Computed values

Calculations on Ca3Y2LuRh6 (space group Cmmm) with BEEF-vdW yield a formation energy of -0.68 eV/atom. Calculations on SrNiP (space group P6̄m2) with DFT-r2SCAN yield a formation energy of -0.95 eV/atom. Calculations on BaPtWO₆ (space group P312) with vdW-DF-C09 yield a formation energy of -2.06 eV/atom. With DFT-r2SCAN, we obtain for BaMgSeS (space group Pmm2) a formation energy of -1.96 eV/atom. With DFT (LDA), we obtain for Sr₂IrRuFe₂Si₄ (space group C222) (remark: doubtful: it includes the strain energy of another functional's geometry) a formation energy of -0.62 eV/atom. Calculations on AlPt2Si2 (space group C2/m) with MACE-MPA-0 (machine-learned potential) yield a formation energy of -0.57 eV/atom. Calculations on Cu₂HgSnSTe₃ (space group Cm) with optB88-vdW (remark: doubtful: it includes the strain energy of another functional's geometry) yield a formation energy of -0.17 eV/atom. Calculations on In5P4Sb (space group I-4m2) with BEEF-vdW yield a formation energy of -0.16 eV/atom. With r²SCAN+D4, we obtain for K2CdThTe2S2 (space group P2/m) a formation energy of -1.44 eV/atom. In the lab, BaAl2O4 (P63) shows a formation enthalpy of -2324 kJ/mol (298 K, Kubaschewski's thermochemical tables). Calculations on BaAl₂O₄ (space group P6₃22) with DFT-PBEsol yield a formation energy of -3.08 eV/atom. With PET-OMat-S (machine-learned potential), we obtain for ZrAgCu₄ (space group F4̄3m) a formation energy of -0.16 eV/atom. Calculations on Cd3HgZn2Te5Se (space group Cm) with DFT (LDA) yield a formation energy of -0.36 eV/atom. Calculations on Ga3Al2P3As2 (space group R3m) with PET-OMAD-S (machine-learned potential) yield a formation energy of -0.42 eV/atom. With TM, we obtain for KIrS₂ (space group P3̄m1) a formation energy of -0.76 eV/atom. With rVV10, we obtain for Hf2TiSnS4Se4 (space group C2/m) (remark: doubtful: it relaxed to a cell whose proportions differ from the given one's by over 8%) a formation energy of -1.08 eV/atom. With PET-MAD-S 1.6+D3(BJ) (machine-learned potential), we obtain for Li2CdSnTe4 (space group I-4) a formation energy of -0.68 eV/atom. Experiment gives HgSe (α, F-43m) a formation enthalpy of -58 kJ/mol, or -0.301 eV/atom (298 K, average of high-temperature measurements, third law vapour pressure). Calculations on wurtzite HgSe (space group P6₃mc) with SCAN+rVV10 yield a formation energy of -0.17 eV/atom. Calculations on RbKNa₂SeS (space group Imm2) with r²SCAN+D4 (remark: doubtful: it includes the strain energy of another functional's geometry) yield a formation energy of -1.30 eV/atom. Calculations on Ti₂CuAl₃ (space group Cmmm) with DFT-PBEsol yield a formation energy of -0.40 eV/atom. Calculations on YAgSSe (space group R3̄m) with DFT-PBEsol yield a formation energy of -1.27 eV/atom. With PET-OMAD-S (machine-learned potential), we obtain for SnC₅Si₂ (space group I4̄) a formation energy of 0.48 eV/atom. With PET-OMAD-S (machine-learned potential), we obtain for Zr₄SbC₂As (space group P6̄m2) a formation energy of -1.02 eV/atom. With DFT-HSE06, we obtain for Ca2PdAgP2 (space group P-6m2) (remark: doubtful: it includes the strain energy of another functional's geometry) a formation energy of -0.95 eV/atom. With RPA@PBEsol, we obtain for TiPdCoGa (space group F4̄3m) (remark: doubtful: it includes the strain energy of another functional's geometry) a formation energy of -0.55 eV/atom.